rock-salt CaO, on the r2SCAN structure; B3LYP; theoretical smallest valence-to-conduction band separation at the same k-point: 6.08 eV [experiment: smallest direct gap 6.88 eV (NaCl type, single crystal, 2 K, direct gap at X point)]
cubic Laves phase Zn₂Hf; PBE+D3; V/N: 15.9 Å^3/atom [experiment: volume 16.34 Å³/atom (diffraction)]